Simulation summary

paraelectric barium monoaluminate by r2SCAN -> cell volume per atom 14.9 Å³/atom [observed: volume = 14.88 Å³/atom (diffraction)]
Fe9Ga (P4/mmm) by r2SCAN -> cell volume per atom 11.9 Å³/atom